Calculated properties

Pb2LaTaO6 (space group R-3) by r2SCAN => volume per atom 16 Å3/atom
Mg5Y (space group Cmmm) by MEAM (force field) => volume per atom 24 Å3/atom
LiTcO4 (space group Cmcm) by BLYP => volume per atom 15 Å3/atom
MoP (space group P-6m2), -2% biaxial strain in the (11-20) plane by r2SCAN+D3(BJ) => volume per atom 14 Å3/atom; vs experimental value: unstrained MoP (P-6m2): volume 14.35 Å³/atom (diffraction)
HgCd2ZnLa4Si4 (space group C2), under an applied pressure of 1.5 GPa by PET-OMAD-S (machine-learned potential) => volume per atom 23 Å3/atom
BiCu2SbS2F4 (space group Amm2) by PET-MAD-S 1.6 (machine-learned potential) => volume per atom 17 Å3/atom
Hf3Sn (space group Pm-3m) by PET-OMat-S (machine-learned potential) => volume per atom 22 Å3/atom
BaNiGa2 (space group Cmcm) by HSE06 => volume per atom 22 Å3/atom
TaNiSi3 (space group Cmmm) by r2SCAN+rVV10 => volume per atom 14 Å3/atom
Ni2PdPtMn2 (space group P4/mmm), under an applied pressure of 4 GPa by r2SCAN => volume per atom 13 Å3/atom
V2MoGe (space group Ama2) by PET-OMat-S (machine-learned potential) => volume per atom 14 Å3/atom
mawsonite SnFe2Cu6S8 by PBEsol (remark: not the ground state) => volume per atom 17 Å3/atom; vs experimental value: volume 18.22 Å³/atom (diffraction)
BiIn2Cu (space group R3m), under an applied pressure of 6 GPa by WC => volume per atom 22 Å3/atom
NiAs-type MgTe (space group P63/mmc), +3% biaxial strain in the (0001) plane by M06-SX => volume per atom 27 Å3/atom; vs experimental value: unstrained MgTe (P63mc): volume 32.42 Å³/atom (diffraction)
ZrNaK2OF5 (space group I4mm) by HSE06 => volume per atom 16 Å3/atom
Al7P2As3Sb2 (space group R3m) by PET-MAD-S 1.6+D3(BJ) (machine-learned potential) => volume per atom 24 Å3/atom